First-principles data

DFT-r2SCAN predicts that BaLaRu2O6 (P4/mmm) has a crystal density of 7.505 g cm⁻³, an average distance from each atom to its closest neighbor of 2.149 Å, an a-axis length of 3.999 Å, a unit cell dimension c of 7.947 Å and a ⟨d_NN⟩ (Ru site, 6-fold coordination) of 2.002 Å.

PET-MAD-S 1.6 (machine-learned potential) predicts that tetragonal ordered BaTe0.5Se0.5 (P4/mmm) has a V/N of 34.8 Å³ per atom.

MVS gives orthorhombic Cr2IrSbO8 (Cmmm) (remark: doubtful) a magnetic moment per atom of 0.33 Bohr magnetons per atom.

OFR2 gives monoclinic Be2Cd3STe4 (Cm) (remark: doubtful: it includes the strain energy of another functional's geometry) a heat of formation of -0.49 eV/atom.

DFT-r2SCAN predicts that orthorhombic Cu5AuAg2 (Amm2) has a DOS within ~0.4 eV of E_F of 0.258 states/eV per atom and a ΔE relative to the Cmmm configuration of -9.783 meV atom⁻¹.

r2SCAN+D3(BJ) predicts that vacancy-ordered double perovskite rubidium hexabromopalladate has a bulk modulus B of 18 GPa.

HISS predicts that Y2SnC (P63/mmc) has a DOS within ~0.2 eV of E_F of 0.213 states/eV per atom.

DFT-r2SCAN gives tetragonal Zn2Ni9Fe (P4/mmm) (P = 2.5 GPa) a V/N of 10.8 Å³ per atom.

DFT (LDA) gives trigonal VTiHfTe6 (P3m1) (-1.6% (0001) biaxial strain) a magnetic moment per atom of 0.13 Bohr magnetons per atom.

DFT-r2SCAN gives trigonal Al4RhNi (P3m1) (remark: doubtful) a DOS within ~0.2 eV of E_F of 0.404 states/eV per atom.

Experimentally, unstrained CsPbCl3 (cubic perovskite, Pm-3m) has a density of 4.168 g/cm³ (323 K, X-ray density). DFT-r2SCAN gives cubic cesium lead chloride (-0.5% (001) biaxial strain) a crystal density of 4.108 g cm⁻³, an average distance from each atom to its closest neighbor of 3.057 Å, a min. Cl–1NN distance of 2.819 Å, a maximum first-shell bond length around chlorine of 2.838 Å and an out-of-plane strain normal to (001) of 0.148 %.

DFT-PBEsol gives orthorhombic AuCaBa2 (Pmmn) (-0.8% (100) biaxial strain) a V/N of 41.3 Å³ per atom.

DFT-PBEsol gives tetragonal TaAuF6 (P4_2/mcm) a crystal density of 6.784 g cm⁻³, an average distance from each atom to its closest neighbor of 1.975 Å, an a-axis length of 5.041 Å, a unit cell dimension c of 9.478 Å and a ⟨d_NN⟩ (Au site, 4-fold coordination) of 2.431 Å.

TASK predicts that monoclinic BiCsH (C2/m) has a theoretical minimum direct energy gap of 1.391 eV.

DFT-PBEsol gives rhombohedral Ag3Au2 (R-3m) a V/N of 16.7 Å³ per atom.

DFT-PBEsol predicts that Cd3S2Te (Cm) (+3% biaxial strain in the (001) plane) has a hole eff. mass (directional harmonic avg.) of 0.263 mₑ, an elastic strain energy of 12.43 meV atom⁻¹ and an average in-plane stress (tensile positive) of 2.489 GPa.

DFT-PBEsol gives monoclinic NiCoGeSi (Pm) a DOS within ~0.2 eV of E_F of 0.349 states/eV per atom.

DFT-r2SCAN predicts that NaInO2 (R-3m) (-0.8% uniaxial strain along [1-100]) has an elastic strain energy of 0.543 meV atom⁻¹ and a uniaxial tensile stress (negative in compression) of -1.589 GPa.

DFT-PBEsol predicts that tetragonal CrAgTeF2 (P4/mmm) (moments aligned in the same direction) has a theoretical E_g of 0.00 eV.

Measurements on C6H6 (P21/c) at ambient pressure find a volume of 8.31 Å³/atom (120 K, diffraction). DFT (LDA) gives monoclinic benzene (C6H6) (P = 1 GPa) a V/N of 7.8 Å³ per atom.

HSE06+BSE gives orthorhombic WYN3 (Pmc2_1) a reflectance R at λ = 589 nm of 27.32 % and a 589 nm refractive index of 3.190.

DFT-HSE06 predicts that orthorhombic NiSr2F6 (Cmce) has a theoretical E_g of 4.90 eV.

vdW-DF predicts that orthorhombic ordered Ba0.25Sr0.75O2 (Fmmm) has a theoretical E_g of 1.81 eV.

DFT-PBEsol gives Ti5Ta (P-62m) a V/N of 16.9 Å³ per atom.

DFT-PBEsol gives tetragonal ordered Rb0.5K0.5BaP (P-4m2) a heat of formation of -0.66 eV/atom.

DFT (LDA) gives cubic RhZrLiGe (F-43m) a minimum optical phonon frequency ω_min at the Γ point (imaginary modes negative) of 182.0 cm⁻¹, an average electronic part of the relative permittivity of 17.62, a n_∞ (orientational average) of 4.198 and a n_e − n_o of 0.000.

DFT-r2SCAN gives tetragonal In4CuAg3Te8 (P-4) an a-axis length of 6.429 Å, a unit cell dimension c of 12.80 Å, a crystal density of 5.860 g cm⁻³ and an average distance from each atom to its closest neighbor of 2.735 Å.

DFT-HSE06 gives trigonal Be5Cd3S4Se4 (P3m1) (P = 8 GPa) a theoretical E_g of 1.51 eV.

RPA@r2SCAN gives orthorhombic AlCo2Ti2 (Immm) a heat of formation of -0.35 eV/atom.

PBEsol+DMFT gives tetragonal BiAuPd5 (P4/mmm) a max. long-lived d moment (PM state) of 0.030 μ_B, a largest instantaneous d-shell moment m_inst of 0.654 μ_B and an effective mass enhancement of 1.042.

mBEEF gives tetragonal Be4CsAs3 (P4/mmm) (+3% axial strain in the [001] direction) a hole eff. mass (directional harmonic avg.) of 0.292 mₑ, an elastic strain energy of 3.570 meV atom⁻¹ and a uniaxial tensile stress (negative in compression) of 2.058 GPa.

SevenNet-0 (machine-learned potential) gives rhombohedral Al3Ga4P3Sb4 (R3m) a heat of formation of -0.25 eV/atom.